crystal & symmetry & case & functional & remark & result & experiment \\
\hline
Ga2AlAs3 & Imm2 & +1.6% uniaxial strain along [010] & PBEsol+D3(BJ) & - & V/N 22.3 Å³ per atom & - \\
Hf5CN4 & #166 & (0001)-plane biaxial strain: -2.4% & DFT-LDA & - & calculated bandgap 0.00 eV & - \\
TiMoCo3Al3 & R-3m & - & SCAN & doubtful: it includes the strain energy of another functional's geometry & formation energy from the elements -0.25 eV per atom & - \\
Zn3S2Se & #156 & - & DFT (PBE) & - & formation energy from the elements -0.76 eV per atom & - \\
CuS & #225 & - & r2SCAN+D3(BJ) & - & density ρ 5.664 g cm⁻³; mean distance to the closest neighbouring atom 2.411 Å; lattice constant a 4.822 Å; shortest interatomic distance involving Cu 2.411 Å & CuS (covellite, P63/mmc): density 4.671 g/cm³ (synthetic material, specific gravity) \\
Li3Co2AgO6 & C2/m & - & SevenNet-0 (machine-learned potential) & without LO-TO splitting & highest-frequency Γ mode without LO–TO splitting 483 cm-1 & - \\
Hg3CdMg2O6 & #146 & (0001)-plane biaxial strain: +1% & PBE+D4 & doubtful: it includes the strain energy of another functional's geometry & strain energy Es -0.346 meV/atom & - \\
GeSi3O8 & #12 & under biaxial strain of +2% in the (100) plane, other dimensions fixed & DFT (PBE) & - & harmonic average of the effective mass of holes over crystal directions 1.303 m_e & - \\
Ge3C & P3m1 & -1.2% biaxial strain in the (10-10) plane & DFT (PBEsol) & - & V/N 16.7 Å³ per atom & - \\
GeTiO3 & #87 & at 0.5 gigapascals & DFT (PBE) & - & lattice constant a 12.43 Å; length of lattice vector c 3.708 Å; density ρ 3.908 g cm⁻³; mean distance to the closest neighbouring atom 1.853 Å; mean distance d_avg of the 5 nearest atoms from the Ti site 1.955 Å & - \\
RuPdSi2 & #11 & - & PW91 & - & calculated bandgap 0.00 eV & - \\
ZrSi5N8 & R-3m & - & DFT (r2SCAN) & - & lowest zone-center optical phonon frequency (negative if imaginary) 107.7 cm-1; mean electronic dielectric constant ε∞ 5.885; n_avg (long-wavelength limit, mean over directions) 2.426 & - \\
cubic SrF2 & - & (110)-plane biaxial strain: +1% & DFT (PBEsol) & without LO-TO splitting & highest-frequency Γ mode without LO–TO splitting 283 cm-1 & unstrained SrF2 (fluorite, Fm-3m): highest zone-centre phonon 383 cm⁻¹ (300 K) \\
Sr2OI2 & #65 & - & SevenNet-0+D3(BJ) (machine-learned potential) & - & formation energy from the elements -2.26 eV per atom & - \\
InNi6As & #123 & - & MACE-MPA-0 (machine-learned potential) & - & compression modulus 174 GPa & - \\
rhombohedral FeBiO3 & #161 & - & DFT (PBEsol) & doubtful & effective mass of electrons 3.49 m_e & - \\
Ga3Co2Ir & #123 & at 9 gigapascals & DFT (PBEsol) & - & DOS within ~0.2 eV of EF 0.421 states/eV per atom; spin polarization near the Fermi level 19.13 %; largest local spin magnetic moment μ_spin 0.277 Bohr magnetons & - \\
Rb2SiF6 & #225 & lattice parameters set to K2SiF6 values & MS2 & doubtful & harmonic average of the effective mass of holes over crystal directions 6.648 m_e & - \\
Mo3WTa2C6 & #8 & - & DFT (PBE) & - & formation energy from the elements -0.14 eV per atom & - \\
Ge2N2O & #44 & +3% strain applied along the [010] axis & PBE+D3 & - & V/N 14.2 Å³ per atom & unstrained Ge2N2O (Cmc21): volume 13.68 Å³/atom (diffraction) \\
HfZrNb2Si4 & Pmmm & - & DFT (PBEsol) & - & formation energy from the elements -0.48 eV per atom & - \\
K2LiLuCl6 & R-3m & - & MACE-MPA-0 (machine-learned potential) & - & formation energy from the elements -2.19 eV per atom & - \\
InCoO2 & P41212 & - & PBE+U & - & formation energy from the elements -1.28 eV per atom & - \\
Ti3Hf2N5 & #139 & +2.25% strain applied along the [100] axis & PET-MAD-S 1.6 (machine-learned potential) & - & strain energy Es 5.132 meV/atom; uniaxial stress (tension positive) 6.905 GPa & - \\